Calculated properties

Ge₃Y [#63]; hybrid DFT (HSE06); V/N 20.5 Å³ per atom
AgSSeY [#160]; DFT (LDA); V/N 21.1 Å³ per atom
BrHgI₂ [#1]; rVV10; V/N 37.6 Å³ per atom
CoSiTi₄ [#97]; GAM; V/N 14.8 Å³ per atom
Cs₂MoO₂S₂ [#15], (001)-plane biaxial strain: -2.4%; MACE-MPA-0 (machine-learned potential); V/N 29.8 Å³ per atom
rutile ruthenium oxide, (110)-plane biaxial strain: +3%; r2SCAN+SOC; V/N 10.9 Å³ per atom [experiment: unstrained RuO2 (P42/mnm): volume = 10.46 Å³/atom (diffraction)]
ordered La₃Zn₂Al₀.₅Ga₀.₅ [#139]; r2SCAN+SOC; V/N 26.7 Å³ per atom
AgAl₄Mg [#12]; vdW-DF; V/N 18.5 Å³ per atom
N₄NbVZr₂ [#25]; DFT (PBEsol); V/N 10.7 Å³ per atom
AuIn₂Pd [#123], pressure: 15 GPa; DFT (r2SCAN); V/N 16.9 Å³ per atom
AuInSn₂ [#99]; PET-OMAD-S (machine-learned potential); V/N 23.3 Å³ per atom
chalcopyrite MgSiP2 [I-42d], +2% uniaxial strain along [110]; BLYP; V/N 22.1 Å³ per atom [experiment: unstrained MgSiP2 (I-42d): volume = 20.65 Å³/atom (diffraction)]
GeS₂ (germanium disulphide) [#122]; DFT (LDA) (remark: doubtful: it relaxed to a cell whose proportions differ from the given one's by over 8%); V/N 21.7 Å³ per atom [experiment: volume = 22.88 Å³/atom (diffraction)]
Ag₂BrH₆IN₂ [#6]; DFT (PBEsol); V/N 14.9 Å³ per atom
OSSb [#139], uniaxial [110] strain of +2%; AM05; V/N 17.7 Å³ per atom
LiPbN [P63mc]; DFT (PBEsol); V/N 16.6 Å³ per atom